First-principles data

crystal  space group  case  measured  method  result
Sb4S5Se  P1, no. 1  -  -  DFT-LDA  calculated largest energy gap near the Fermi level 0.247 eV; calculated HOMO-LUMO gap 0.247 eV
LaY3O6  P3m1, no. 156  Zr_{Y} defect (site 1 of 3), 1 in 12  -  HSE  calculated largest energy gap near the Fermi level 5.108 eV; calculated HOMO-LUMO gap 0.000 eV; largest local magnetic moment (spin contribution) 0.149 Bohr magnetons
KLaTi2O6  Amm2, no. 38  -  -  DFT-LDA  calculated largest energy gap near the Fermi level 1.822 eV; calculated HOMO-LUMO gap 1.822 eV
inverse perovskite barium lithium fluoride  -  Ca_{Ba} defect, 1 in 8  undoped LiBaF3 (Pm-3m): optical gap = 10.08 eV (single crystal, VUV absorption edge)  GGA-PBE  calculated largest energy gap near the Fermi level 6.845 eV; calculated HOMO-LUMO gap 6.845 eV
HfGe2SiO8  P2  -  -  r²SCAN+rVV10  calculated largest energy gap near the Fermi level 3.357 eV; calculated HOMO-LUMO gap 3.357 eV
cubic boron monoarsenide  -  -  band gap = 1.82 eV (zincblende)  GGA-PBE  calculated largest energy gap near the Fermi level 1.212 eV; calculated HOMO-LUMO gap 1.212 eV
GeBiSbSe4  -  Mg_{Sb} defect in a sheet, 1 in 4  -  HSE  calculated largest energy gap near the Fermi level 0.489 eV; calculated HOMO-LUMO gap 0.000 eV; largest local magnetic moment (spin contribution) 0.133 Bohr magnetons
TiSiC2  P3m1, no. 156  -  -  DFT-LDA  calculated largest energy gap near the Fermi level 0.740 eV; calculated HOMO-LUMO gap 0.740 eV